DFT results

| compound | symmetry | case | method | remark | result | measured |
|---|---|---|---|---|---|---|
| glaserite-type K3YV2O8 | - | - | r2SCAN+SOC | - | volume per atom 16 Å³ per atom | volume 16.37 Å³/atom (293 K, diffraction) |
| NiSn | P63/mmc | - | PBEsol+DMFT | - | largest paramagnetic-state d-shell local moment at long times 0.043 μB; largest equal-time local magnetic moment of any d shell 0.970 μB; quasi-particle mass in units of the bare band mass 1.208 | - |
| Ga5InN6 | P3m1 | - | GGA-PBEsol | - | computed lowest direct band-gap energy E_dir 0.673 eV | - |
| Cu7Si | Fm-3m | -1% uniaxial strain along [110] | GFN1-xTB (tight binding) | - | elastic strain energy 0.246 meV atom⁻¹; uniaxial stress (tension positive) -0.663 GPa | - |
| Ge3Pb6C | R3m, rhombohedral | - | r2SCAN+SOC | - | electronic density of states near the Fermi level (within about 0.2 eV) 0.221 states/eV per atom | - |
| CN | Pnnm, orthorhombic | under biaxial strain of +0.8% in the (010) plane | r2SCAN meta-GGA | - | elastic strain energy 2.356 meV atom⁻¹; average in-plane normal stress (+ tensile, − compressive) 8.057 GPa | - |
| ZrNbBi | I4/mmm, tetragonal | - | r2SCAN meta-GGA | - | formation energy -0.3 eV per atom | - |
| ordered TlGaSe1.5Te0.5 | R3m, rhombohedral | under biaxial strain of +1.6% in the (0001) plane | HSE06+D3(BJ) | - | computed energy gap 0.3 eV | - |
| PtSi4C4Sn | P3m1, trigonal | under biaxial strain of +1.5% in the (11-20) plane, other dimensions fixed | GGA-PBEsol | - | lowest ω_opt(Γ) (< 0 if imaginary) 52.08 cm-1 | - |
| SrMg2In3Pd2 | Cm | - | optPBE-vdW | - | electronic density of states near the Fermi level (within about 0.4 eV) 0.447 states/eV per atom | - |
| KAlS2 | I-42d, tetragonal | - | DFT-LDA | - | formation energy -1.4 eV per atom | - |
| ordered Zn0.5Cd0.5AlAsO | P2_1, monoclinic | - | optPBE-vdW | - | volume per atom 18 Å³ per atom | - |
| Bi2InO4F | C2/m, monoclinic | - | GGA-PBEsol | - | volume per atom 14 Å³ per atom | - |
| ordered In0.5Al0.5Sb | P3m1, trigonal | under biaxial strain of -2.25% in the (0001) plane, other dimensions fixed | PBEsol+D3(BJ) | - | computed energy gap 0.4 eV | - |
| LaInOSe2 | Aem2 | - | optB86b-vdW | doubtful: it includes the strain energy of another functional's geometry | formation energy -1.9 eV per atom | - |
| strontium pyroniobate | Cmc2_1, orthorhombic | - | DFT-LDA | doubtful: it includes the strain energy of another functional's geometry | formation energy -3.2 eV per atom | - |
| Na2Mg2Si2O7 | P-31m, trigonal | - | PBE0 | - | computed lowest direct band-gap energy E_dir 6.611 eV | - |
| Na2LiTlI4 | Cmmm, orthorhombic | under biaxial strain of +1% in the (010) plane | DFT-LDA | without LO-TO splitting | highest Γ-point phonon frequency 212 cm-1 | - |
| BeGaAlSe4 | I-4, tetragonal | under biaxial strain of +1.6% in the (001) plane | r2SCAN meta-GGA | - | elastic strain energy 2.841 meV atom⁻¹; average in-plane normal stress (+ tensile, − compressive) 1.233 GPa | - |
| MnCu | P4/mmm | - | HSE06 hybrid DFT | - | computed energy gap 0.0 eV | - |
| sodium hexafluoroniobate | Fm-3m, cubic | - | HSE06 hybrid DFT | - | theoretical density 2.581 g cm⁻³; average nearest-neighbor distance ⟨dNN⟩ 1.946 angstrom; a 8.395 angstrom | a = 8.28 Å (cubic, NaSbF6 type, X-ray diffraction) |
| LaAlSi | I4_1md, tetragonal | - | MACE-MPA-0 (machine-learned potential) | - | formation energy -0.7 eV per atom | - |
| MnCo5 | P-62m, hexagonal | - | GGA-PBEsol | doubtful; without LO-TO splitting | highest Γ-point phonon frequency 323 cm-1 | - |
| Li2HgSnSeTe3 | Cm, monoclinic | - | r2SCAN meta-GGA | doubtful | CBM effective mass 0.14 m0 | - |